Simulation summary

Al1 In1 O3 (space group R32)
functional: PBE+D3(BJ)
remark: doubtful
harmonic mean of the directional hole effective masses: 1.931 m_0

O8 Si1 Sn3 (space group Cmmm)
functional: GLLB-SC
harmonic mean of the directional hole effective masses: 1.742 m_0

Ga2 In1 La2 N7 Sc2 (space group Imm2)
functional: PBEsol
harmonic mean of the directional hole effective masses: 0.786 m_0

Ba2 O6 Ti1 Zr1 (space group P4/mmm), +2% uniaxial strain along [100]
functional: r2SCAN
remark: doubtful
harmonic mean of the directional hole effective masses: 1.362 m_0

Ge1 O3 Sn1 (space group C2/m), -1.5% biaxial strain in the (001) plane
functional: vdW-DF-cx
harmonic mean of the directional hole effective masses: 0.443 m_0

2H-WS$_2$ (space group P6$_3$/mmc), -1.5% biaxial strain in the (0001) plane
functional: GFN1-xTB (tight binding)
harmonic mean of the directional hole effective masses: 0.705 m_0
total energy per atom referenced to zero strain: 5.915 meV/atom
direction-averaged in-plane stress σ$_{ip}$ (positive for tension): -3.799 GPa
lab value: WS2 (single layer, P63/mmc): hole mass = 0.39 m_e (monolayer, film, 300 K, parabolic fit of ARPES bands)

O6 Pb2 Ti1 Zr1 (space group Pmm2)
functional: PBEsol
remark: doubtful
harmonic mean of the directional hole effective masses: 0.511 m_0

Ge1 N4 Si1 Zn2 (space group Pc), +3% biaxial strain in the (010) plane
functional: revPBE+D3(BJ)
remark: doubtful
harmonic mean of the directional hole effective masses: 0.683 m_0